Calculations on tetragonal ScZr2Sb (P4_2/mmc) with GGA-PBEsol yield a volume of 21.4 Å^3/atom.

Experimentally, ThNi2 (P6/mmm) has a volume of 17.50 Å³/atom (diffraction). With r2SCAN meta-GGA, we obtain for orthorhombic ThNi2 (Cmmm) (spin-restricted) a volume of 18.1 Å^3/atom.

With r2SCAN+U, we obtain for triclinic Na32Mn7TiO32 (P1) a volume of 13.4 Å^3/atom.

Calculations on orthorhombic CsMgScSe3 (Cmcm) with HSE06 hybrid DFT yield a volume of 29.8 Å^3/atom.